Computed values

With r²SCAN+U, with HSE06's ε∞, we obtain for Cu4Mg2V6O21 in P1 a highest Γ-point phonon frequency including LO–TO splitting of 1028 cm^-1 and a static birefringence Δn(0) of 0.497.

With r²SCAN+rVV10, we obtain for NaBiS2 (21-34) in R-3m a γ_surf of 0.50 J/m2.

With DFT-r2SCAN, we obtain for MgIrZn2 in Cmcm a bulk modulus of 92 GPa.

Calculations on Co2AlSi in Fm-3m with DFT-r2SCAN yield a bulk modulus of 222 GPa.

Calculations on CdSbP in R3m with r²SCAN, from the optical spectrum yield a Drude plasma frequency of 6.37 eV.

Calculations on Sc2CuGa3 (110) in Pmm2 with DFT-r2SCAN yield a work function of 3.83 eV.

With DFT-r2SCAN, we obtain for tetragonal Nb5Ge3 a modulus of elasticity in shear of 102 GPa and an E-modulus of 260 GPa.

Calculations on MgNiF6 in R-3 with r²SCAN+U yield an enthalpy of formation of -2.41 eV per atom.

Calculations on HoHBr2 in P6_3/mmc with HSE06+D3 yield a volume per atom of 20.8 Å³/atom.

With Boltzmann equation in the hybrid HSE06, we obtain for ilmenite-type LiAsO3 a κ_C/(κ_P + κ_C) at 300 K (phonon BTE, HSE06) of 2.00 %, an anisotropy factor κ_lat(max)/κ_lat(min) at T = 300 K from the BTE with the HSE06 hybrid functional of 5.10, a lowest principal lattice thermal conductivity (LTC) at 300 K from an HSE06 phonon BTE calculation of 5.94 W/(m·K), a HSE06-BTE average phonon linewidth normalized by frequency at 300 K of 1.50 % and an average lattice thermal conductivity at 300 K (HSE06) of 22.19 W/(m·K).

With DFT-r2SCAN, we obtain for c-BAs a volume per atom of 13.7 Å³/atom. As measured, it has a volume of 13.63 Å³/atom (diffraction).

Calculations on Ag2SiS3 (010) in Cc with r²SCAN+rVV10 yield a γ_surf of 0.62 J/m2.